When RbErO₂ (space group No. 166) is calculated with HSE06 hybrid DFT (remark: 4f levels left out), the calculated band gap is 5.12 eV.
We ran r2SCAN meta-GGA on RbKCdBr₄ (space group No. 63) and found that its formation energy is -1.57 eV per atom.
When CuS (space group Fm-3m) is calculated with DFT (PBE), the density is 5.43 g/cm³, the energy above competing phases is 127 meV/atom, the cohesive energy is 3.37 eV/atom and the states at Fermi level is 0.54 per eV per atom. Experiment gives CuS (P63/mmc) a cohesive energy of 670.2 kJ/mol, or 3.473 eV per atom (standard enthalpy of atomisation at 298 K). Experiment gives CuS (covellite, P63/mmc) a density of 4.6 g/cm³.
We ran r2SCAN meta-GGA on Li4MnNiN2 (space group Pmma) and found that its volume is 10.7 Å³ per atom.
We ran HSE06 hybrid DFT on ordered Mg₀.₇₅Zn₀.₂₅Se (space group No. 215) and found that its calculated band gap is 3.25 eV.
When strontium azide (space group No. 15) is calculated with r2SCAN+rVV10, the density is 2.85 g/cm³, the energy above competing phases is 80 meV/atom and the cohesive energy is 4.63 eV/atom. Measurements on Sr(N3)2 (Fddd) find a density of 2.73 g/cm³.
We ran DFT-LDA on EuIrGaSn (space group Amm2) and found that its formation energy is -0.65 eV per atom.
We ran rev-vdW-DF2 on KErTe2 (space group R-3m) (remark: 4f moments left out) and found that its magnetic moment is 0.00 μB per atom.
We ran DFT (PBE) on CrO₂Cl₂ (space group No. 4) and found that its formation energy is -1.28 eV per atom.
We ran r2SCAN meta-GGA on Ba₆ZnN₃ (space group No. 176) and found that its density is 4.64 g/cm³, its energy above competing phases is 77 meV/atom, its cohesive energy is 3.28 eV/atom and its states at Fermi level is 0.39 per eV per atom.
We ran r2SCAN meta-GGA on Y₁₂Ni₇ (space group No. 204) and found that its density is 5.51 g/cm³, its energy above competing phases is 67 meV/atom, its cohesive energy is 4.54 eV/atom and its states at Fermi level is 0.86 per eV per atom.
When ErRhSn (space group P-62m) is calculated with r2SCAN meta-GGA, the formation energy is -0.97 eV per atom.
We ran r2SCAN meta-GGA on ThNpF9 (space group P422) and found that its formation energy is -3.90 eV per atom.
We ran r2SCAN meta-GGA on KLa₂Pt₃As₃ (space group No. 187) and found that its formation energy is -1.16 eV per atom.
We ran r2SCAN meta-GGA on Li₂PrPb₆ (space group No. 216) and found that its volume is 28.4 Å³ per atom.
We ran r2SCAN meta-GGA on NdTe (space group Fm-3m) and found that its density is 7.01 g/cm³, its energy above competing phases is -60 meV/atom and its states at Fermi level is 0.57 per eV per atom. In the lab, it shows a density of 7.4 g/cm³ (cubic, theoretical density).
When Co₂RhO₆ (space group No. 162) is calculated with r2SCAN meta-GGA, the density is 5.47 g/cm³, the energy above competing phases is 168 meV/atom, the cohesive energy is 4.44 eV/atom and the states at Fermi level is 0.44 per eV per atom.
We ran r2SCAN meta-GGA on BaPdF₄ (space group No. 131) and found that its density is 4.37 g/cm³, its energy above competing phases is 50 meV/atom and its cohesive energy is 4.38 eV/atom. Measurements on BaPdF4 (KBrF4 type, I4/mcm) find a density of 5.17 g/cm³ (pycnometry).
We ran HSE06 hybrid DFT on HfO2 (space group Pmn21) and found that its volume is 11.1 Å³ per atom. Experimentally, HfO2 (P21/c) has a volume of 11.53 Å³/atom (diffraction).
When RbLuW₂O₈ (space group No. 15) is calculated with HSE06 hybrid DFT, the magnetic moment is 0.00 μB per atom.
When Ni₃(OH)₂F₄ (space group No. 31) is calculated with r2SCAN+U, the magnetic moment is 0.00 μB per atom.
When AgMgScF₆ (space group No. 74) is calculated with r2SCAN meta-GGA, the magnetic moment is 0.00 μB per atom.
When ZrFe₄As₂ (space group No. 136) is calculated with DFT (PBEsol), the volume is 12.9 Å³ per atom.
When K2NiCl5 (space group P4/mmm) is calculated with r2SCAN+U+rVV10, the calculated least direct gap is 0.39 eV.
We ran r2SCAN+rVV10 on K₂CaZrSe₄ (space group No. 12) and found that its magnetic moment is 0.00 μB per atom.
When copper(II) chloride (space group No. 58) is calculated with r2SCAN+rVV10, the gain of a spin spiral over the lowest collinear order is 3.1 meV per magnetic atom, the twist of the spin spiral is 201 ° per nm, the period of the spin spiral is 18 Å and the angle from collinear of the spiral's nearest spins that turn is 67 °.
When YCr3(BO3)4 (space group R32) is calculated with DFT (PBE), the formation energy is -2.39 eV per atom.
When MoZn7 (space group Fm-3m) is calculated with r2SCAN meta-GGA, the density is 8.05 g/cm³, the cohesive energy is 2.01 eV/atom and the states at Fermi level is 0.27 per eV per atom.
When spinel zinc thioaluminate is calculated with a fit to the RPA's screening (on r2SCAN's bands), the inverse range of the screening is 1.30 Å⁻¹.
We ran DFT (PBE) on Rb₂BaCl₄ (space group No. 122) and found that its volume is 32.6 Å³ per atom.
When Li₂Cd₂Se₃ (space group No. 137) is calculated with r2SCAN meta-GGA, the volume is 24.3 Å³ per atom.
We ran r2SCAN+rVV10 on LiAuS (space group No. 70) and found that its Bader charge of S is -0.93 e.